crystal; symmetry; system; functional; remark; average volume per atom [Å3/atom]; measured
CrNi2Ga; Pm-3m; -; PBEsol; not the ground state; 11.7; -
Sc4Pt2PdNi; R-3m; -; MACE-MPA-0 (machine-learned potential); -; 17.5; -
Ti2Ru2Co2ZnAl; P-4m2; -; SevenNet-0 (machine-learned potential); -; 13.4; -
ScAgHfS4; Imma; -; r2SCAN; -; 21.8; -
IrCu2Ni; I4/mmm; -; PET-OMat-S (machine-learned potential); -; 12.3; -
C7H6Cl4N2O2; Cc; at 4 GPa; HSE06+D3; -; 11.1; C7H6Cl4N2O2 (Cc) at ambient pressure: volume = 13.28 Å³/atom (295 K, diffraction)
AgBGeO4; I-4; -; MACE-MPA-0+D3(BJ) (machine-learned potential); -; 12.2; -
Co2NiCu3Sn2; Pm; -0.5% uniaxial strain along [001]; PBEsol; -; 13.0; -
TaCu; P4/mmm; -; r2SCAN; -; 14.8; -
InB2Sb3; Imm2; -; PBEsol; -; 22.4; -
Bi4Te2S; R-3m; -; r2SCAN+D3(BJ)-ATM; -; 32.9; -
Cd3Hg2ZnTe6; P3m1; +1.6% biaxial strain in the (0001) plane; PET-OMat-S+D3(BJ) (machine-learned potential); -; 34.4; -
CsIO3; R3m; -2.4% biaxial strain in the (0001) plane; PBEsol+D3(BJ); -; 17.9; unstrained CsIO3 (R3m): volume = 20.37 Å³/atom (296 K, diffraction)
Sb3Se4; R-3m; -2.4% uniaxial deformation along [11-20]; vdW-DF; -; 30.6; -
Ag2SnGeSi2P6; P1; P1 chemical order, 57% hetero-pairs; r2SCAN; -; 21.0; -
TiAl8; I4/mmm; -; PET-OMat-S (machine-learned potential); -; 16.4; -
Hf2Zr6ON; Fm-3m; -0.5% uniaxial deformation along [110]; PBEsol; -; 18.1; -
Ta2NbMo3; I4/mmm; I4/mmm order with 56% unlike pairs; r2SCAN; -; 16.7; -
TaNb2W4Cu; R-3m; -; PBEsol; -; 15.9; -
YZnPS; R-3m; -; r2SCAN+D3(BJ); -; 21.6; -
Pd2CuSn4; R-3m; -; HSE06; -; 20.8; -
Ti2AlC MAX phase; P63/mmc; +3% biaxial strain in the (10-10) plane; r2SCAN; -; 14.5; -
LiAgCu4Ga2S8; Amm2; pressure: 15 GPa; r2SCAN; -; 16.2; -
Al6N5As; R3; -; SevenNet-l3i5 (machine-learned potential); -; 12.2; -
A15 Nb3Sb; -; -; LAK; -; 19.4; volume = 18.24 Å³/atom (diffraction)
SrTa2O6; C2/m; -; PBEsol; -; 14.6; SrTa2O6 (Pnma): volume = 13.12 Å³/atom (diffraction)
Ag2TaNbO6; R3; -; HSE06; -; 12.2; -
NiB4; R-3m; (0001)-plane biaxial strain: +1.6%; LDA; -; 7.2; -
In4Al2N3Sb3; P3m1; -; PBEsol; -; 20.2; -
La3Rh2NiSn3; P-62m; -; HSE06; -; 22.4; -
HgCdSeTe; P3m1; -1.2% uniaxial deformation along [1-100]; PBEsol; -; 31.4; -
Al2PbZrO6; R3; R3 chemical order, 54% hetero-pairs; SevenNet-l3i5 (machine-learned potential); -; 11.5; -